Calculated properties

Compound & Space group & System & Functional & Remark & Result & measured \\
\hline
AlCuNiZr & No. 216 & biaxial ε∥ = +1.5%, (001) plane & r2SCAN meta-GGA & - & atomic volume 14.6 Å3/atom & - \\
BiSbAlS4Br & No. 8 & - & r²SCAN+D3(BJ) & - & calculated energy gap 1.89 eV & - \\
AlB2-type zirconium boride & - & biaxial ε∥ = -1%, (10-10) plane & HSE06 hybrid DFT & without LO-TO splitting & highest Γ-point phonon frequency 830 cm^-1 & - \\
AlPt2Co2 & No. 12 & - & DFT (PBEsol) & - & atomic volume 12.9 Å3/atom & - \\
AlTl2LiF6 & No. 225 & - & DD-RSH-CAM+SOC & - & calculated smallest valence-to-conduction band gap at the same k-point 6.938 eV & - \\
Pt3Mg & Pm-3m & - & DFT (PBEsol) & - & atomic volume 14.9 Å3/atom & Pt3Mg (P4/mmm): volume 14.00 Å³/atom (diffraction) \\
Sr2BaH3O3Br3 & No. 146 & - & r2SCAN meta-GGA & - & average electronic part of the relative permittivity 2.989; long-wavelength refractive index n∞ averaged over polarisation directions 1.729; extraordinary minus ordinary refractive index -0.038 & - \\
CsCl-type AlIr & - & uniaxial [001] strain of -2.25%, laterally clamped & DFT (PBEsol) & - & lowest zone-center optical phonon frequency (negative if imaginary) 307.4 cm^-1 & - \\
ordered Si0.5Ge0.125Sn0.375 & No. 160 & +2% biaxial (0001) strain at constant perpendicular cell length & r²SCAN+SOC & - & electronic density of states near the Fermi level (within about 0.2 eV) 0.120 states/eV per atom & - \\
ordered AgGaS0.5Te1.5 & No. 5 & - & HISS+SOC & - & calculated energy gap 1.68 eV & - \\
W4Mo5 & No. 164 & - & HISS & - & electronic density of states near the Fermi level (within about 0.2 eV) 0.321 states/eV per atom & - \\
Hf2GeTiO8 & No. 35 & - & SevenNet-0 (machine-learned potential) & - & atomic volume 11.5 Å3/atom & - \\
InGaS3 & Cmc21 & -2% uniaxial strain along [100] & r²SCAN+D3(BJ) & - & lowest zone-center optical phonon frequency (negative if imaginary) 42.13 cm^-1 & - \\
ZnAuPdSc & No. 216 & - & MACE-MPA-0 (machine-learned potential) & - & atomic volume 17.1 Å3/atom & - \\
Y2MgO4 & No. 63 & - & r2SCAN meta-GGA & - & atomic volume 13.2 Å3/atom & - \\
Ta2Ru3IrAl2 & P4mm & - & MACE-MPA-0 (machine-learned potential) & - & formation energy -0.67 eV atom⁻¹ & - \\